Simulation summary

According to HSE, Ca5Mg4V6O24 (I4122) has an optical permittivity ε_opt of 3.32, a frequency of the lowest-lying optic mode at the zone centre of 115 cm^-1 and a highest phonon frequency at Γ with the non-analytical term correction of 984 cm^-1.

According to HSE06, on the structure from r2SCAN+rVV10, Mg12Zn3TcTe16 (I-43m, cubic) has an optical permittivity ε_opt of 5.56.

According to HSE06, on the structure from r2SCAN+U, Cr2Ti2O7 (P-1, triclinic) has an optical permittivity ε_opt of 5.32.

At the HSE level, SrNb2O6 (Pbcn, orthorhombic) shows an optical permittivity ε_opt of 3.95, a frequency of the lowest-lying optic mode at the zone centre of 57 cm^-1 and a highest phonon frequency at Γ with the non-analytical term correction of 934 cm^-1.

At the HSE level, La2O2(SO4) (C2/c, monoclinic) shows an optical permittivity ε_opt of 3.39, a frequency of the lowest-lying optic mode at the zone centre of 81 cm^-1 and a highest phonon frequency at Γ with the non-analytical term correction of 1239 cm^-1.

According to r²SCAN, Hf3SnO8 (P2/c, monoclinic) has an optical permittivity ε_opt of 4.31, a frequency of the lowest-lying optic mode at the zone centre of 94 cm^-1 and a highest phonon frequency at Γ with the non-analytical term correction of 780 cm^-1.

According to HSE, CF-type CaAl2O4 has an optical permittivity ε_opt of 3.26, a frequency of the lowest-lying optic mode at the zone centre of 146 cm^-1 and a highest phonon frequency at Γ with the non-analytical term correction of 819 cm^-1.

At the r²SCAN level, Ca3MoO6 (R3, rhombohedral) shows an optical permittivity ε_opt of 4.17, a frequency of the lowest-lying optic mode at the zone centre of 164 cm^-1 and a highest phonon frequency at Γ with the non-analytical term correction of 779 cm^-1.

At the r²SCAN level, WSb2O6 (P21/c, monoclinic) shows an optical permittivity ε_opt of 5.41, a frequency of the lowest-lying optic mode at the zone centre of 25 cm^-1 and a highest phonon frequency at Γ with the non-analytical term correction of 984 cm^-1.

At the HSE level, ZnHfTa2O8 (P-421m, tetragonal) shows an optical permittivity ε_opt of 4.47, a frequency of the lowest-lying optic mode at the zone centre of 47 cm^-1 and a highest phonon frequency at Γ with the non-analytical term correction of 906 cm^-1.

According to r²SCAN, Sr2La2O5 (R-3m, rhombohedral) has an optical permittivity ε_opt of 3.97, a frequency of the lowest-lying optic mode at the zone centre of 68 cm^-1 and a highest phonon frequency at Γ with the non-analytical term correction of 544 cm^-1.

According to r²SCAN, Ca2ErTaO6 (R3, rhombohedral) has an optical permittivity ε_opt of 3.95, a frequency of the lowest-lying optic mode at the zone centre of 154 cm^-1 and a highest phonon frequency at Γ with the non-analytical term correction of 794 cm^-1.

At the r²SCAN level, double perovskite Ba2MgWO6 (Fm-3m) shows an optical permittivity ε_opt of 4.23, a frequency of the lowest-lying optic mode at the zone centre of 123 cm^-1 and a highest phonon frequency at Γ with the non-analytical term correction of 810 cm^-1.

According to r²SCAN, Lu3Sc2Ga3O12 (Ia-3d) has an optical permittivity ε_opt of 3.95, a frequency of the lowest-lying optic mode at the zone centre of 75 cm^-1 and a highest phonon frequency at Γ with the non-analytical term correction of 749 cm^-1.

At the HSE06, on the structure from r2SCAN+U level, MgNiScTaO6 (R3, rhombohedral) shows an optical permittivity ε_opt of 4.10.

According to r2SCAN0, RbCa23Zr3TaO32 (Fmm2) has an optical permittivity ε_opt of 3.11, a frequency of the lowest-lying optic mode at the zone centre of 61 cm^-1 and a highest phonon frequency at Γ with the non-analytical term correction of 732 cm^-1.

At the HSE level, ScAlO3 (Pnma, orthorhombic) shows an optical permittivity ε_opt of 3.29, a frequency of the lowest-lying optic mode at the zone centre of 94 cm^-1 and a highest phonon frequency at Γ with the non-analytical term correction of 911 cm^-1.

Measurements on LaAlO3 (R-3c) find an electronic permittivity of 4.51 (perovskite, single crystal, FTIR reflectivity with factorized TO-LO fit). According to HSE, rhombohedral LaAlO3 has an optical permittivity ε_opt of 4.17, a frequency of the lowest-lying optic mode at the zone centre of 43 cm^-1 and a highest phonon frequency at Γ with the non-analytical term correction of 771 cm^-1.

At the r²SCAN level, BaTa2O6 (Pbam, orthorhombic) shows an optical permittivity ε_opt of 4.51, a frequency of the lowest-lying optic mode at the zone centre of 51 cm^-1 and a highest phonon frequency at Γ with the non-analytical term correction of 851 cm^-1.

According to r²SCAN, La2MgZrO6 (P21/c, monoclinic) has an optical permittivity ε_opt of 4.39, a frequency of the lowest-lying optic mode at the zone centre of 87 cm^-1 and a highest phonon frequency at Γ with the non-analytical term correction of 680 cm^-1.

According to r²SCAN, Tl2Si3O7 (P-421m, tetragonal) has an optical permittivity ε_opt of 3.39, a frequency of the lowest-lying optic mode at the zone centre of 20 cm^-1 and a highest phonon frequency at Γ with the non-analytical term correction of 1138 cm^-1.

At the r²SCAN level, HfGeO4 (I41md, tetragonal) shows an optical permittivity ε_opt of 4.37, a frequency of the lowest-lying optic mode at the zone centre of 69 cm^-1 and a highest phonon frequency at Γ with the non-analytical term correction of 846 cm^-1.

According to r²SCAN, Sm2MgHfO6 (P21/c, monoclinic) has an optical permittivity ε_opt of 4.16, a frequency of the lowest-lying optic mode at the zone centre of 77 cm^-1 and a highest phonon frequency at Γ with the non-analytical term correction of 693 cm^-1.

At the r²SCAN level, fergusonite LaNbO4 (C2/c, monoclinic) shows an optical permittivity ε_opt of 4.42, a frequency of the lowest-lying optic mode at the zone centre of 94 cm^-1 and a highest phonon frequency at Γ with the non-analytical term correction of 826 cm^-1.